First-principles data

Q: What does BKS (force field) give for SiO2 [Fddd] (+0.5% uniaxial strain along [100])?
A: The mean atomic volume is 13.8 Å3/atom.
Measurements on unstrained SiO2 (P3121) find a volume of 12.56 Å³/atom (diffraction).

Q: What does LAK give for cubic Ge [Pm3̄m] (at 10 GPa)?
A: The mean atomic volume is 17.9 Å3/atom.
When Ge (Fd-3m) at ambient pressure is measured, the volume is 22.64 Å³/atom (298 K, diffraction).

Q: What does WC give for tetragonal Ba₂S₃ [I4₁md] (+4.5% uniaxial strain along [001])?
A: The mean atomic volume is 28.1 Å3/atom.

Q: What does GGA-PBE give for Al [Fmmm]?
A: The mean atomic volume is 18.6 Å3/atom.
When Al (Fm-3m) is measured, the volume is 16.41 Å³/atom (diffraction).

Task: estimate the LDA result for monoclinic ordered PbSi₀.₅Ge₁.₅ [Cm] (+1.2% uniaxial strain along [001]).
Answer: mean atomic volume 26.2 Å3/atom

Q: What does rev-vdW-DF2 give for trigonal GaGe₂SbTe₅ [P3m1]?
A: The mean atomic volume is 28.4 Å3/atom.

Q: What does GFN1-xTB (tight binding) give for hcp Ag (started as hcp)?
A: The mean atomic volume is 18.9 Å3/atom.
Experimentally, it has a volume of 17.81 Å³/atom (diffraction).

Q: What does PBEsol+D3 give for tetragonal ordered CuCl₀.₂Br₀.₈ [I4/mmm]?
A: The mean atomic volume is 17.7 Å3/atom.

Task: estimate the PET-OMAD-S (machine-learned potential) result for trigonal Cd₃S₂Se [P3m1] (-0.75% biaxial strain in the (0001) plane).
Answer: mean atomic volume 25.6 Å3/atom

Task: estimate the PET-OMat-S (machine-learned potential) result for orthorhombic Li₂PbSe₄Ti [Pmm2].
Answer: mean atomic volume 23.2 Å3/atom

Q: What does GGA-PBEsol give for rhombohedral Li₂NbO₆Ta [R3] (at 9 GPa)?
A: The mean atomic volume is 10.1 Å3/atom.

Q: What does GGA-PBE give for rhombohedral ordered Sn₁.₅Ge₁.₅N₄ [R3] (-0.8% biaxial strain in the (0001) plane)?
A: The mean atomic volume is 13.3 Å3/atom.